tetragonal Zr4TiCu [P4/mmm] by DFT-PBEsol (remark: doubtful) → e-ph resistivity at room temperature (I ∥ ab) 106.0 uOhm cm, 300 K lattice-scattering resistivity along c 163.7 uOhm cm, electron-phonon coupling strength λ 1.906, conduction-electron mean free path at room temperature 1.135 nm
rhombohedral GeBi2Te4 [R-3m], -1.5% uniaxial strain along [1-100] by r2SCAN+rVV10 (remark: without LO-TO splitting) → highest-frequency Γ mode without LO–TO splitting 155 cm⁻¹ [expt.: unstrained GeBi2Te4 (R-3m): highest zone-centre phonon 152 cm⁻¹ (single crystal, 300 K, Raman scattering)]
wurtzite CdS, -1% uniaxial strain along [1-100] by DFT-r2SCAN → mean lateral strain ε_lat 0.366 %
Pt5InGa [P4/mmm] by DFT-r2SCAN → 300 K lattice-scattering resistivity along c 23.93 uOhm cm, electron-phonon coupling strength λ 0.467, conduction-electron mean free path at room temperature 6.714 nm
MnPd2In [Fm-3m] by r2SCAN+SOC → net magnetic moment μ 1.10 μ_B/atom
monoclinic AlGaSSe2 [Cc] by DFT-PBEsol → formation energy -0.71 eV per atom
orthorhombic Ba3Sn2O7 [Cmmm], +1% biaxial strain in the (001) plane by DFT-PBEsol → lowest optical phonon frequency at Γ (imaginary shown as negative) 26.81 cm⁻¹, orientationally averaged electronic relative permittivity εr,∞ 4.528, static refractive index n(0) averaged over directions 2.128
BaCu3 [R-3m] by DFT-r2SCAN → density ρ 6.382 g/cm^3, mean distance to the closest neighbouring atom 2.619 angstrom, lattice parameter a 4.238 angstrom, mean distance between the Cu site and its first-shell neighbors 2.548 angstrom
tetragonal Sc3NiCu2 [P4/mmm] by optB88-vdW → D(E) averaged from about 0.2 eV below to about 0.2 eV above EF 0.771 states/eV per atom
ZrSSe [P3m1], +2% biaxial strain in the (0001) plane by vdW-DF → theoretical smallest direct gap 1.304 eV
tetragonal ScNbO4 [I4_1/a] by DFT-r2SCAN → electron effective mass 1.84 m0
monoclinic KRbLaYTe4 [P2/m] by DFT-PBEsol → static dielectric constant κ 13.4